Calculated properties

When Mo_W in bcc W (1 of 32 replaced) is calculated with WC, the density of states N(E) averaged over approximately EF ± 0.4 eV is 0.481 states/eV per atom.
We ran LDA (VWN) on IrSe₂ (C2/m) and found that its density of states N(E) averaged over approximately EF ± 0.4 eV is 0.290 states/eV per atom.
When N substituting for O (site 2 of 4) in monoclinic AlNbO4 (C2/m) (1 in 32) is calculated with HSE06@PBE, the calculated gap between the highest occupied and lowest unoccupied levels is 2.354 eV, the cell spin magnetic moment is 1 Bohr magnetons and the largest local magnetic moment (spin contribution) is 0.254 Bohr magnetons.
We ran HSE06@PBE on the wurtzite GaN (101̄0) surface (P6₃mc) (8.4 Å thick layer) and found that its electron affinity χ is 3.86 eV. In experiments on it, the electron affinity is 4.06 eV ((10-10) face, scanning tunnelling spectroscopy in vacuum).
When the Ag (001) surface (Fm3̄m) (4.1 Å thick layer) is calculated with DFT (PBEsol), the surface energy σ is 1.14 J m-2. When Ag (Fm-3m) is measured, the mean surface energy is 1.14 J/m² (crystal-vapour).
When the (101̄0) surface plane of quartz (SiO₂) (P3₁21) (10.0 Å thick layer) is calculated with DFT (r2SCAN), the calculated Eg^dir is 4.540 eV. As measured, bulk SiO2 (P42/mnm) has an optical gap of 8.75 eV (single crystal, 290 K, optical absorption threshold).
When the IrCuAl₄ (112̄0) surface (R3̄m) (4.1 Å thick layer) is calculated with PET-OMAD-S (machine-learned potential), the surface energy σ is 1.46 J m-2.
We ran DFT (r2SCAN) on the Ga₃AlP₂As₂ (010) surface (Cm) (9.8 Å thick layer) and found that its E_vac − E_VBM is 5.45 eV.
We ran PET-OMAD-S (machine-learned potential) on Sb_Si (site 2 of 2) in SiGe (I2₁2₁2₁) (1 of 16 replaced) and found that its ΔE_sub is 0.80 eV.
We ran vdW-DF-C09 on the (11-20) surface of ScAlO3 (R3c) (5.1 Å film) and found that its electron affinity χ is 2.85 eV.
We ran rigid-ion Morse (force field) on the ferroelectric orthorhombic ZrO₂ (100) surface (13.3 Å thick layer) (remark: doubtful: this method may have relaxed the cell to another structure than the given one) and found that its surface energy σ is 2.02 J m-2. As measured, ZrO2 (amorphous) has a mean surface energy of 0.5 J/m² (surface in air, drop solution calorimetry).
When In₂AsN (P4̄m2) is calculated with SevenNet-l3i5 (machine-learned potential), the atomic volume is 21.5 Å3/atom.
When the Pt₂GeSi (100) surface (Pmn2₁) (5.5 Å thick layer) is calculated with optB88-vdW, the WF is 5.01 eV.
When PtSTe (P3m1) is calculated with PBE+D3(BJ), the unit cell dimension a is 3.837 Å and the unit-cell parameter c is 4.728 Å.
When B-Ta₂O₅ (C2/c) is calculated with DFT (r2SCAN), the directionally averaged hole effective mass (harmonic mean) is 3.723 m_e.
When the wurtzite GaAs (101̄0) surface (13.7 Å thick layer) is calculated with DFT (LDA), the surface energy σ is 0.68 J m-2. Measurements on GaAs (F-43m) find a surface energy of 0.76 J/m² (single crystal, (110) face, double cantilever beam).